1. Ga2In [I4/mmm, #139]: GGA-PBEsol volume 20.4 Å³/atom
2. PbPu3 [P4mm, #99]: GGA-PBEsol volume 24.5 Å³/atom [measured: PbPu3 (Pm-3m): volume = 26.57 Å³/atom (diffraction)]